Q: What does HSE06 give for ZrFeRhGa (F-43m) (+1.5% biaxial strain in the (001) plane) (remark: without LO-TO splitting)?
A: The maximum zone-center phonon frequency (no LO-TO splitting) is 252 cm-1.

Task: estimate the r²SCAN result for HfSi5C6 (R3) (+1.5% biaxial strain in the (0001) plane) (remark: without LO-TO splitting).
Answer: maximum zone-center phonon frequency (no LO-TO splitting) 862 cm-1

Task: estimate the PBEsol result for ordered Cd0.5Zn0.5Se0.25Te0.75 (P-4m2) (remark: without LO-TO splitting).
Answer: maximum zone-center phonon frequency (no LO-TO splitting) 193 cm-1

Q: What does HSE06 give for ScNbRh4 (F-43m) (remark: without LO-TO splitting)?
A: The maximum zone-center phonon frequency (no LO-TO splitting) is 327 cm-1.

Q: What does r²SCAN give for CdInGaSe2Te2 (C2) (at 2 GPa) (remark: without LO-TO splitting)?
A: The maximum zone-center phonon frequency (no LO-TO splitting) is 245 cm-1.

Q: What does HISS give for NbRh (P4/mmm) (+2.4% shear strain between [100] and [001]) (remark: without LO-TO splitting)?
A: The maximum zone-center phonon frequency (no LO-TO splitting) is 232 cm-1.

Task: estimate the r²SCAN result for Ba2OsBiO6 (R-3) (-0.75% uniaxial strain along [1-100]) (remark: not the ground state; doubtful: the cells may differ in a second way, such as a distortion that only some of them made, so their differences needn't come from the stated change; without LO-TO splitting).
Answer: maximum zone-center phonon frequency (no LO-TO splitting) 734 cm-1

Task: estimate the r²SCAN result for In2AlP2As (P3m1) (-3% biaxial strain in the (0001) plane) (remark: without LO-TO splitting).
Answer: maximum zone-center phonon frequency (no LO-TO splitting) 438 cm-1

Task: estimate the LDA result for CsAgSnCl6 (P312) (remark: without LO-TO splitting).
Answer: maximum zone-center phonon frequency (no LO-TO splitting) 289 cm-1

Task: estimate the HSE06 result for Nb7Pt (I4/mmm) (on the lattice of V7Pt) (remark: without LO-TO splitting).
Answer: maximum zone-center phonon frequency (no LO-TO splitting) 360 cm-1

Task: estimate the LDA result for ordered Rb0.5Na0.5Br (R-3m) (remark: without LO-TO splitting).
Answer: maximum zone-center phonon frequency (no LO-TO splitting) 163 cm-1

Task: estimate the PBEsol result for ordered Cs0.5Rb0.5ZnAs (P-3m1) (remark: without LO-TO splitting).
Answer: maximum zone-center phonon frequency (no LO-TO splitting) 235 cm-1

As measured, unstrained MgV2O6 (C2/m) has a highest zone-centre phonon of 925 cm⁻¹ (powder, Raman).
Task: estimate the PET-OMat-S (machine-learned potential) result for MgV2O6 (magnesium metavanadate) (C2/m) (-0.8% biaxial strain in the (010) plane) (remark: without LO-TO splitting).
Answer: maximum zone-center phonon frequency (no LO-TO splitting) 964 cm-1

Q: What does PBEsol give for K5AgO2Po (P4/mmm) (remark: without LO-TO splitting)?
A: The maximum zone-center phonon frequency (no LO-TO splitting) is 531 cm-1.

Task: estimate the r²SCAN result for FrRhF6 (R-3) (remark: without LO-TO splitting).
Answer: maximum zone-center phonon frequency (no LO-TO splitting) 640 cm-1

Q: What does EAM (force field) give for Co3Al (Fm-3m) (remark: without LO-TO splitting)?
A: The maximum zone-center phonon frequency (no LO-TO splitting) is 376 cm-1.

Task: estimate the r²SCAN result for K3La3S3Te2Se (Cm) (remark: without LO-TO splitting).
Answer: maximum zone-center phonon frequency (no LO-TO splitting) 214 cm-1

Task: estimate the PET-MAD-S 1.6+D3(BJ) (machine-learned potential) result for B3P2Sb (P-4m2) (remark: without LO-TO splitting).
Answer: maximum zone-center phonon frequency (no LO-TO splitting) 786 cm-1

Task: estimate the r²SCAN result for KNaCdSnS4 (I-4) (remark: without LO-TO splitting).
Answer: maximum zone-center phonon frequency (no LO-TO splitting) 356 cm-1

Q: What does PBEsol give for InAl2NAs2 (Imm2) (-0.75% biaxial strain in the (100) plane) (remark: without LO-TO splitting)?
A: The maximum zone-center phonon frequency (no LO-TO splitting) is 721 cm-1.

Task: estimate the PET-MAD-S 1.6 (machine-learned potential) result for CsCaScF6 (P-6) (remark: without LO-TO splitting).
Answer: maximum zone-center phonon frequency (no LO-TO splitting) 447 cm-1

Task: estimate the PBEsol result for CaHgI2 (R-3m) (+1.5% biaxial strain in the (11-20) plane) (remark: without LO-TO splitting).
Answer: maximum zone-center phonon frequency (no LO-TO splitting) 213 cm-1

Task: estimate the r²SCAN result for Hf2NbInC (P4/mmm) (remark: without LO-TO splitting).
Answer: maximum zone-center phonon frequency (no LO-TO splitting) 637 cm-1

Task: estimate the MACE-MPA-0 (machine-learned potential) result for Ti4V4C3N (I4mm) (remark: without LO-TO splitting).
Answer: maximum zone-center phonon frequency (no LO-TO splitting) 634 cm-1